First-principles data

According to PET-OMat-S (machine-learned potential), tetragonal ordered HgS0.2Se0.8 [I-4, #82] has an elastic tensor component C44 of 22.06 GPa, a ν (Hill average) of 0.344, an isotropic aggregate VP of 2.884 km/s, a vt (polycrystal) of 1.407 km/s and a Debye temperature (elastic) of 151.4 K. At the SevenNet-0 (machine-learned potential) level, hexagonal Ag1 K1 Te1 [P63/mmc, #194] shows an elastic tensor component C44 of 6.74 GPa, a ν (Hill average) of 0.295, an isotropic aggregate VP of 2.684 km/s, a vt (polycrystal) of 1.446 km/s and a Debye temperature (elastic) of 149.0 K. According to r2SCAN meta-GGA, GaAl3N4 [P3m1] (-1.2% uniaxial strain along [0001]) has a wavenumber of the lowest-lying optical phonon at the Brillouin zone centre (negative if imaginary) of 142.0 1/cm, a mean phonon thermal conductivity κph at a temperature of 300 K of 163.0 W/mK, a κL perpendicular to c at room temperature of 199.6 W/mK, a phonon thermal conductivity along the c-axis at room temperature of 89.75 W/mK and an isotropic average of the lattice thermal conductivity tensor at room temperature in the absence of isotopic disorder of 169.5 W/mK. At the DFT (PBEsol) level, orthorhombic ordered K0.75Na0.25Cl [Cmmm, #65] shows a harmonic mean of the directional hole effective masses of 1.499 m₀, a VRH shear modulus G of 10.67 GPa, a Young's modulus (Voigt–Reuss–Hill average) of 27.14 GPa, a ν (Hill average) of 0.271 and an isotropic aggregate VP of 4.057 km/s. At the r2SCAN meta-GGA level, rhombohedral C5 Mo2 Si3 [R3m, #160] (biaxially strained by +2% in the (0001) plane, cell otherwise fixed) shows a near-Fermi-level density of states (DOS, window half-width ≈ 0.2 eV) of 0.357 states/eV per atom, a strain energy Es of 14.31 meV atom⁻¹ and a mean in-plane normal stress in the tension-positive convention of 9.733 GPa. At the HSE06 hybrid DFT level, CuAu-ordered CuInS2 [P-4m2, #115] (under biaxial strain of -0.5% in the (001) plane) shows a lattice strain Δd/d0 of the (001) planes of 0.646 %. At the DFT (PBEsol) level, delta-WN (under +0.75% shear between [0001] and [1-100]) shows a wavenumber of the lowest-lying optical phonon at the Brillouin zone centre (negative if imaginary) of 468.6 1/cm. At the HSE06 hybrid DFT level, orthorhombic Ag1 Au3 [Pmm2, #25] (remark: doubtful: it includes the strain energy of another functional's geometry) shows a formation energy per atom of 0.0 eV atom⁻¹. At the r2SCAN+D3(BJ) level, SiBiSe3 [P-31m] shows a harmonic mean of the directional hole effective masses of 0.559 m₀. At the DFT (PBEsol) level, tetragonal Ag1 Al2 Cu1 [I-4m2, #119] shows an electrical resistivity at 300 K of 9 uOhm cm. According to TPSS, tetragonal P1 V1 [I41md, #109] has an average volume per atom of 13 Å³/atom. Experiment gives P1 V1 (P63/mmc) a volume of 13.62 Å³/atom (diffraction). According to r2SCAN meta-GGA, tetragonal Au2 Nb3 [I4/mmm, #139] (+1.5% uniaxial deformation along [100]) has a near-Fermi-level density of states (DOS, window half-width ≈ 0.2 eV) of 0.649 states/eV per atom, a strain energy Es of 1.769 meV atom⁻¹ and a uniaxial stress σ (positive in tension) of 1.964 GPa. At the HSE06 hybrid DFT level, rhombohedral Pb3 Se3 Te1 Zn1 [R3m, #160] shows a formation energy per atom of -0.5 eV atom⁻¹. According to HSE12, orthorhombic Mg1 Si2 Y1 Zn1 [Pmmm, #47] has a calculated electronic band gap of 0.0 eV. At the HSE06 hybrid DFT level, orthorhombic Mo5 Ta1 [Cmmm, #65] (under biaxial strain of +2% in the (001) plane) shows a calculated electronic band gap of 0.0 eV. According to DFT (PBEsol), ZnTe [F-43m] (+4.5% shear strain between [110] and [001]) (remark: without LO-TO splitting) has a highest-frequency Γ mode without LO–TO splitting of 185 1/cm. Measurements on unstrained ZnTe (zinc blende, F-43m) find a highest zone-centre phonon of 177 cm⁻¹ (single crystal, 300 K, off-resonance Raman).